DFT results

[r²SCAN+rVV10] perovskite potassium nickel trifluoride: a = 3.977 Å [experimental value: a = 4.012 Å (perovskite, cubic or pseudocubic cell)]
[DFT-PBEsol] Sn3HgCs2Se8 (P212121, No. 19): a = 7.931 Å, cell parameter along the b axis = 12.562 Å, c = 18.465 Å [experimental value: a = 7.92, b = 12.666, c = 18.538 Å (293 K, diffraction, on the paper's own axes)]
[r²SCAN+rVV10] cubic spinel germanium nitride: a = 8.201 Å [experimental value: a = 8.213 Å (γ, spinel)]
[DFT-HSE06] chalcopyrite ZnSnAs2 (I-42d): a = 5.886 Å, c = 11.783 Å [experimental value: a = 5.851, c = 11.704 Å (chalcopyrite, 298 K)]
[rev-vdW-DF2] full-Heusler FeCo2Ge: a = 5.696 Å [experimental value: a = 5.738 Å (298 K)]
[LAK] omeiite (OsAs2): a = 5.459 Å, cell parameter along the b axis = 6.270 Å, c = 3.082 Å [experimental value: a = 5.412, b = 6.19, c = 3.013 Å (diffraction, on the paper's own axes)]
[HSE06+D3] K2Sn2S5 (C2/c): a = 10.960 Å, cell parameter along the b axis = 7.572 Å, c = 11.468 Å, lattice parameter β = 108.11 degrees
[rVV10] 1T-NiTe2 (P-3m1): a = 3.935 Å, c = 5.407 Å [experimental value: a = 3.843, c = 5.265 Å (melonite)]